Simulation summary

Compound & Space group & System & Functional & Remark & Result & expt. \\
\hline
LiNbO3-type ZnTiO3 & - & - & B1WC & - & computed direct band gap 4.455 eV & ZnTiO3 (R-3): band gap 3.06 eV \\
Fe3Pt12Al & P4/mmm & +1.5% equibiaxial strain in (001) & HSE06 hybrid DFT & - & total magnetic moment per atom 0.42 Bohr magnetons per atom & - \\
Zr2Nb2Si3 & C2/m & - & PET-OMat-S (machine-learned potential) & - & ΔEf -0.48 eV atom⁻¹ & - \\
CuNbN2 & R-3m & - & PBEsol+DMFT & - & computed energy band gap 0.66 eV & optical gap 1.3 eV (optical absorption onset) \\
FrCsPtH2 & I4mm & - & LAK & - & computed energy band gap 1.57 eV & - \\
UFe2Si2 & I4/mmm & - & optB88-vdW & doubtful: the cell isn't fully relaxed & mean atomic volume 14.5 Å³/atom & - \\
MgZn5STe3Se2 & Pm & - & HSE06 hybrid DFT & - & lattice constant a 7.256 Å; lattice constant b 4.181 Å; lattice constant c 10.27 Å; density 4.924 g/cm3; nearest-neighbor distance averaged over all atoms 2.505 Å; angle β between the conventional lattice vectors a and c 90.42 deg & - \\
ordered BiSbS0.5Te2.5 & P2/m & +0.5% equibiaxial strain in (001) & B1WC & - & computed direct band gap 0.586 eV & - \\
PbMg2SeTe2 & Cm & at the lattice parameters of PbCd2SeTe2 & GGA-PBEsol & - & conduction-band effective mass 0.62 mₑ & - \\
MgRh2S4 & Fd-3m & - & r2SCAN meta-GGA & - & incompressibility 108 GPa & - \\
GeBiSbTe4 & P2_1/m & - & optB86b-vdW & - & computed direct band gap 0.517 eV & GeBiSbTe4 (trigonal, R-3m): band gap 0.2 eV \\
ZnGa2S2TeSe & P1 & - & SCAN+rVV10 & - & computed energy band gap 1.85 eV & - \\
TlGaF6 & R-3 & - & GW (G0W0 from HSE06) & - & computed direct band gap 6.872 eV & - \\
Ga2Al4P3As3 & P3m1 & - & GGA-PBEsol & - & lattice constant a 3.926 Å; lattice constant c 19.39 Å; density 3.626 g/cm3; nearest-neighbor distance averaged over all atoms 2.397 Å & - \\
Cu2PtNiAl4 & Fmm2 & - & optPBE-vdW & doubtful: it includes the strain energy of another functional's geometry & ΔE relative to the P4/mmm configuration -12.00 meV/atom & - \\
Hf2ZrNbO8 & C2/m & - & SevenNet-l3i5 (machine-learned potential) & without LO-TO splitting & highest-frequency Γ mode without LO–TO splitting 731 1/cm & - \\